DFT results

Formula, Symmetry, System, Theory, Remark, Volume per atom [A^3/atom], measured
pyrochlore lutetium stannate, -, -, GGA-PBEsol, -, 12.4, -
HRhS2, Pmn2_1, -1% biaxial strain in the (010) plane, BEEF-vdW, -, 17.2, -
rock salt scandium nitride, Fm-3m, +1.5% uniaxial strain along [111], SCAN, -, 11.5, unstrained ScN (Fm-3m): volume = 10.94 Å³/atom (diffraction)
AlCo3Ti2, R-3m, -, GGA-PBEsol, -, 12.4, -
N4Ti3Zr, Pmmm, -, MACE-MPA-0 (machine-learned potential), -, 10.3, -
In3GaP2As2, Amm2, -, r²SCAN, -, 25.7, -
SiC, C2/m, -2.4% uniaxial strain along [100], HSE, -, 10.5, unstrained SiC (R3m): volume = 10.33 Å³/atom (diffraction)
TeO2 (tellurium dioxide), P4_2/mbc, -, rVV10, -, 16.6, TeO2 (P41212): volume = 14.66 Å³/atom (diffraction)
BaO2PdSeSr, I4/mmm, -, r²SCAN, -, 20.1, -
C6GeSi3, Cm, at 15 GPa, HSE, -, 9.1, -
MoO8V2, Cmm2, +2% biaxial strain in the (001) plane, LDA, -, 12.6, unstrained MoO8V2 (Cmm2): volume = 13.18 Å³/atom (diffraction)
V5W2Zr, I4/mmm, -, r²SCAN, -, 14.9, -
SnSiO4, P2221, -, rigid-ion Morse (force field), -, 22.1, -
MgCN2 (magnesium cyanamide), R-3m, +1.5% biaxial strain in the (0001) plane, LDA, -, 10.7, -
In2NiPd, Fm-3m, -, r²SCAN, -, 16.4, -
BaMoPO6, P312, -, rMS-RPBEl, not the ground state, 14.1, -
BaRh2Sb2, I4/mmm, -, r²SCAN, -, 25.0, -
Ag2HgSnSTe3, Cm, -, GGA-PBEsol, -, 30.3, -
Ag4TiTe4, I-42m, -4.5% biaxial strain in the (110) plane, GGA-PBEsol, -, 26.7, -
Ca2LiNSe, P4/mmm, -, SCAN+rVV10, -, 18.4, -
SiSn, P-6m2, +1.6% biaxial strain in the (0001) plane, GFN1-xTB (tight binding), -, 27.7, -
Mn5Si, R32, -, WC, -, 10.7, -
Ag3Ti, P6_3/mmc, -, HSE, doubtful, 17.7, -
AlAs5Ga3In, R3m, -, rev-vdW-DF2, -, 24.9, -